DFT results

orthorhombic ordered InP0.25As0.5Sb0.25 (space group Pmm2, No. 25) by PBE (remark: doubtful) → modulus of rigidity (Hill average) 24.54 GPa, Young's modulus (Voigt–Reuss–Hill average) 62.68 GPa, polycrystalline Poisson's ratio ν (Hill average) 0.277, empirical Vickers hardness estimate 3.705 GPa, polycrystalline P-wave velocity 3.912 km s⁻¹, transverse sound velocity vt of the polycrystalline aggregate 2.171 km s⁻¹
L10 PdAu (space group P4/mmm) by PET-MAD-S 1.6 (machine-learned potential) → modulus of rigidity (Hill average) 37.92 GPa, Young's modulus (Voigt–Reuss–Hill average) 104.4 GPa, ΔH_mix from the Fm-3m end members Au and Pd -78.77 meV per atom
monoclinic AlGa2BNP3 (space group Pm, No. 6) by PBEsol (remark: doubtful) → modulus of rigidity (Hill average) 72.83 GPa, Young's modulus (Voigt–Reuss–Hill average) 180.8 GPa, polycrystalline Poisson's ratio ν (Hill average) 0.241, empirical Vickers hardness estimate 11.00 GPa, polycrystalline P-wave velocity 7.495 km s⁻¹, transverse sound velocity vt of the polycrystalline aggregate 4.378 km s⁻¹
orthorhombic TiNbSi4 (space group F222, No. 22) by SevenNet-0 (machine-learned potential) → modulus of rigidity (Hill average) 60.99 GPa, Young's modulus (Voigt–Reuss–Hill average) 161.4 GPa
Be3Zn3S4Se2 (space group Cm) by SevenNet-0 (machine-learned potential) → modulus of rigidity (Hill average) 34.86 GPa, Young's modulus (Voigt–Reuss–Hill average) 90.01 GPa
orthorhombic ordered Ga0.5Al0.5As0.75P0.25 (space group Fmm2, No. 42) by GFN1-xTB (tight binding) → modulus of rigidity (Hill average) 31.47 GPa, Young's modulus (Voigt–Reuss–Hill average) 81.05 GPa, E_mix (ref. GaAlAs2 and GaAlP2, both P-4m2) -18.52 meV per atom, polycrystalline Poisson's ratio ν (Hill average) 0.288, empirical Vickers hardness estimate 4.752 GPa, polycrystalline P-wave velocity 5.045 km s⁻¹
TaNbN (space group P4/nmm) by PET-OMat-S (machine-learned potential) → modulus of rigidity (Hill average) 81.57 GPa, Young's modulus (Voigt–Reuss–Hill average) 220.5 GPa, elastic modulus C11 372.2 GPa, elastic modulus C12 196.7 GPa, elastic modulus C13 201.9 GPa, elastic modulus C33 300.8 GPa
rhombohedral Y2HfB6 (space group R-3m, No. 166) by PET-OMAD-S (machine-learned potential) → modulus of rigidity (Hill average) 170.4 GPa, Young's modulus (Voigt–Reuss–Hill average) 388.8 GPa, highest Gamma-point phonon wavenumber of the calculated cell 708.9 cm-1, E_mix (ref. YB2 and HfB2, both P6/mmm) 16.84 meV per atom, polycrystalline Poisson's ratio ν (Hill average) 0.141, polycrystalline P-wave velocity 7.616 km s⁻¹
Ru3Rh (space group Cmcm) by PET-OMAD-S (machine-learned potential) → modulus of rigidity (Hill average) 176.8 GPa, Young's modulus (Voigt–Reuss–Hill average) 447.2 GPa
cubic ordered Al0.75Ga0.25N (space group P-43m, No. 215) by PET-OMat-S (machine-learned potential) → modulus of rigidity (Hill average) 119.5 GPa, Young's modulus (Voigt–Reuss–Hill average) 295.2 GPa, E_mix (ref. GaN and AlN, both F-43m) 0.399 meV per atom, polycrystalline Poisson's ratio ν (Hill average) 0.235, empirical Vickers hardness estimate 18.04 GPa, polycrystalline P-wave velocity 9.376 km s⁻¹
hexagonal YCo3NiB (space group P6/mmm, No. 191) by SevenNet-l3i5 (machine-learned potential) → modulus of rigidity (Hill average) 55.13 GPa, Young's modulus (Voigt–Reuss–Hill average) 149.2 GPa, elastic modulus C11 236.4 GPa, elastic modulus C12 144.3 GPa, elastic modulus C13 123.9 GPa, elastic modulus C33 274.4 GPa
cubic barium tin oxide by rigid-ion Morse (force field) → modulus of rigidity (Hill average) 92.23 GPa, Young's modulus (Voigt–Reuss–Hill average) 230.7 GPa, elastic modulus C11 267.3 GPa, elastic modulus C12 97.51 GPa, elastic modulus C44 97.49 GPa, polycrystalline Poisson's ratio ν (Hill average) 0.251 [expt.: shear modulus = 99.9 GPa (polycrystal, 95% dense, ultrasonic pulse-echo), Young's modulus = 244 GPa (cubic, ceramic, 298 K, about 95% dense), Poisson's ratio = 0.221 (polycrystal, 95% dense, ultrasonic pulse-echo)]